First-principles data

1. B2AsSb [R3m]: PET-MAD-S 1.6 (machine-learned potential) mean κ_lat (T = 300 K) 257.4 W/m·K, κL (⊥ c, 300 K) 305.7 W/m·K, c-axis lattice thermal conductivity at 300 K 160.6 W/m·K, average lattice thermal conductivity of the isotopically pure crystal at 300 K 316.4 W/m·K
2. cubic cadmium monosulfide [F-43m], [111] axis strained uniaxially by +3.6%: PET-OMat-S+D3(BJ) (machine-learned potential) mean κ_lat (T = 300 K) 15.70 W/m·K, κL (⊥ c, 300 K) 14.57 W/m·K, c-axis lattice thermal conductivity at 300 K 17.96 W/m·K, average lattice thermal conductivity of the isotopically pure crystal at 300 K 16.52 W/m·K; vs experiment: unstrained CdS (P63mc): thermal conductivity = 0.2 W/(cm K) (300 K); unstrained CdS (greenockite, P63mc): thermal conductivity = 14 W/(m K) (in the basal plane), thermal conductivity = 16 W/(m K) (along c)
3. cubic perovskite barium lithium fluoride, P = 4 GPa: PET-OMat-S (machine-learned potential) mean κ_lat (T = 300 K) 3.318 W/m·K, average lattice thermal conductivity of the isotopically pure crystal at 300 K 3.336 W/m·K
4. 6H-SiC [P63mc]: PET-OMAD-S+D3(BJ) (machine-learned potential) mean κ_lat (T = 300 K) 414.9 W/m·K, κL (⊥ c, 300 K) 467.8 W/m·K, c-axis lattice thermal conductivity at 300 K 309.1 W/m·K, average lattice thermal conductivity of the isotopically pure crystal at 300 K 469.6 W/m·K; vs experiment: thermal conductivity = 4.9 W/(cm K) (6H, 293 K, doping 1e17 cm-3), thermal conductivity = 4.9 W/(cm K), or 490 W/(m K) (6H, single crystal, in the basal plane, 300 K, n-type, N impurity 1e17 per cm3, longitudinal heat flow), thermal conductivity = 273 W/(m K) (6H, single crystal, along c, 300 K, semi-insulating)
5. AlBAs2 [P-4m2], P = 4 GPa: PET-OMat-S (machine-learned potential) mean κ_lat (T = 300 K) 87.03 W/m·K, κL (⊥ c, 300 K) 92.06 W/m·K, c-axis lattice thermal conductivity at 300 K 76.97 W/m·K, average lattice thermal conductivity of the isotopically pure crystal at 300 K 88.08 W/m·K
6. calcite-type magnesium carbonate: PET-MAD-S 1.6 (machine-learned potential) mean κ_lat (T = 300 K) 16.27 W/m·K, κL (⊥ c, 300 K) 16.11 W/m·K, c-axis lattice thermal conductivity at 300 K 16.61 W/m·K, average lattice thermal conductivity of the isotopically pure crystal at 300 K 16.68 W/m·K; vs experiment: thermal conductivity = 5.84 W/(m K) (magnesite, 293 K), thermal conductivity = 5.82 W/(m K) (magnesite, 298 K, natural)
7. Al3AsSb2 [P3m1], [0001] axis strained uniaxially by +3%: PET-OMAD-S (machine-learned potential) mean κ_lat (T = 300 K) 26.71 W/m·K, κL (⊥ c, 300 K) 28.41 W/m·K, c-axis lattice thermal conductivity at 300 K 23.32 W/m·K, average lattice thermal conductivity of the isotopically pure crystal at 300 K 27.13 W/m·K
8. Hf2N2S [P-3m1], at 3 GPa: PET-OMAD-S (machine-learned potential) mean κ_lat (T = 300 K) 17.23 W/m·K, κL (⊥ c, 300 K) 21.48 W/m·K, c-axis lattice thermal conductivity at 300 K 8.736 W/m·K, average lattice thermal conductivity of the isotopically pure crystal at 300 K 17.54 W/m·K
9. rocksalt magnesium monosulfide [Fm-3m]: GGA-PBEsol mean κ_lat (T = 300 K) 18.19 W/m·K, average lattice thermal conductivity of the isotopically pure crystal at 300 K 19.14 W/m·K
10. Ca3PCl3 perovskite, ε_biax = -3% in the (001) plane: PET-MAD-S 1.6+D3(BJ) (machine-learned potential) mean κ_lat (T = 300 K) 4.596 W/m·K, κL (⊥ c, 300 K) 5.156 W/m·K, c-axis lattice thermal conductivity at 300 K 3.478 W/m·K, average lattice thermal conductivity of the isotopically pure crystal at 300 K 4.702 W/m·K
11. cubic boron monoarsenide, ε_biax = +1.5% in the (001) plane: PET-OMat-S+D3(BJ) (machine-learned potential) mean κ_lat (T = 300 K) 1034 W/m·K, κL (⊥ c, 300 K) 1046 W/m·K, c-axis lattice thermal conductivity at 300 K 1010 W/m·K, average lattice thermal conductivity of the isotopically pure crystal at 300 K 1164 W/m·K; vs experiment: BAs (zincblende, F-43m): thermal conductivity = 1000 W/(m K) (single crystal, grown by CVT with NH4I); unstrained BAs (zincblende, F-43m): thermal conductivity = 1180 W/(m K) (single crystal, 298 K, isotopically pure 11B, highest of many spots, time-domain thermoreflectance)
12. NiSi3P4 [I-42m], -1% biaxial strain in the (001) plane: PET-MAD-S 1.6+D3(BJ) (machine-learned potential) mean κ_lat (T = 300 K) 26.82 W/m·K, κL (⊥ c, 300 K) 27.79 W/m·K, c-axis lattice thermal conductivity at 300 K 24.88 W/m·K, average lattice thermal conductivity of the isotopically pure crystal at 300 K 27.53 W/m·K; vs experiment: unstrained NiSi3P4 (I-42m): thermal conductivity = 10 W/(m K) (polycrystal, 300 K, PPMS thermal transport option)
13. cubic barium difluoride [Fm-3m], P = 2.5 GPa: PET-OMAD-S (machine-learned potential) mean κ_lat (T = 300 K) 9.033 W/m·K, average lattice thermal conductivity of the isotopically pure crystal at 300 K 9.063 W/m·K; vs experiment: BaF2 (cubic, Fm-3m) at ambient pressure: thermal conductivity = 11.7 W/(m K) (286 K)
14. AlGa2N3 [Imm2]: PET-OMat-S (machine-learned potential) mean κ_lat (T = 300 K) 103.0 W/m·K, average lattice thermal conductivity of the isotopically pure crystal at 300 K 110.1 W/m·K
15. sellaite (magnesium difluoride): PET-MAD-S 1.6 (machine-learned potential) mean κ_lat (T = 300 K) 22.34 W/m·K, κL (⊥ c, 300 K) 18.52 W/m·K, c-axis lattice thermal conductivity at 300 K 29.98 W/m·K, average lattice thermal conductivity of the isotopically pure crystal at 300 K 22.70 W/m·K; vs experiment: thermal conductivity = 0.151 W/(cm K) (293 K), thermal conductivity = 21 W/(m K) (single crystal, in the basal plane), thermal conductivity = 0.21 W/(cm K) (single crystal, along c, at 273 or 293 K)
16. MgZnSe2 [P-4m2]: PET-MAD-S 1.6 (machine-learned potential) mean κ_lat (T = 300 K) 17.15 W/m·K, κL (⊥ c, 300 K) 17.93 W/m·K, c-axis lattice thermal conductivity at 300 K 15.61 W/m·K, average lattice thermal conductivity of the isotopically pure crystal at 300 K 18.44 W/m·K
17. MgCaS2 [P4/mmm]: GGA-PBEsol mean κ_lat (T = 300 K) 5.334 W/m·K, κL (⊥ c, 300 K) 5.545 W/m·K, c-axis lattice thermal conductivity at 300 K 4.912 W/m·K, average lattice thermal conductivity of the isotopically pure crystal at 300 K 5.396 W/m·K
18. AlAs (aluminium arsenide): PET-OMAD-S (machine-learned potential) mean κ_lat (T = 300 K) 64.51 W/m·K, average lattice thermal conductivity of the isotopically pure crystal at 300 K 64.51 W/m·K; vs experiment: thermal conductivity = 91 W/(m K) (300 K, handbook value)
19. Al3BP4 [P-43m]: PET-OMat-S (machine-learned potential) mean κ_lat (T = 300 K) 69.38 W/m·K, average lattice thermal conductivity of the isotopically pure crystal at 300 K 69.59 W/m·K
20. ordered ZnTe0.5S0.5 [P-4m2]: GGA-PBEsol (remark: doubtful) mean κ_lat (T = 300 K) 11.73 W/m·K, κL (⊥ c, 300 K) 12.47 W/m·K, c-axis lattice thermal conductivity at 300 K 10.26 W/m·K, average lattice thermal conductivity of the isotopically pure crystal at 300 K 12.30 W/m·K
21. Al2PSb [P-4m2], +2.4% uniaxial strain along [110]: PET-OMat-S+D3(BJ) (machine-learned potential) mean κ_lat (T = 300 K) 32.39 W/m·K, κL (⊥ c, 300 K) 35.57 W/m·K, c-axis lattice thermal conductivity at 300 K 26.04 W/m·K, average lattice thermal conductivity of the isotopically pure crystal at 300 K 33.10 W/m·K
22. 2H-copper indium oxide [P63/mmc]: PET-OMat-S (machine-learned potential) mean κ_lat (T = 300 K) 17.26 W/m·K, κL (⊥ c, 300 K) 13.41 W/m·K, c-axis lattice thermal conductivity at 300 K 24.96 W/m·K, average lattice thermal conductivity of the isotopically pure crystal at 300 K 17.56 W/m·K
23. ordered Sc0.75Ga0.25N [R-3m]: PET-OMAD-S (machine-learned potential) mean κ_lat (T = 300 K) 9.860 W/m·K, κL (⊥ c, 300 K) 12.19 W/m·K, c-axis lattice thermal conductivity at 300 K 5.193 W/m·K, average lattice thermal conductivity of the isotopically pure crystal at 300 K 9.894 W/m·K
24. ordered Sc0.5In0.5N [P4/mmm]: PET-OMat-S (machine-learned potential) (remark: doubtful) mean κ_lat (T = 300 K) 12.51 W/m·K, κL (⊥ c, 300 K) 13.56 W/m·K, c-axis lattice thermal conductivity at 300 K 10.40 W/m·K, average lattice thermal conductivity of the isotopically pure crystal at 300 K 12.52 W/m·K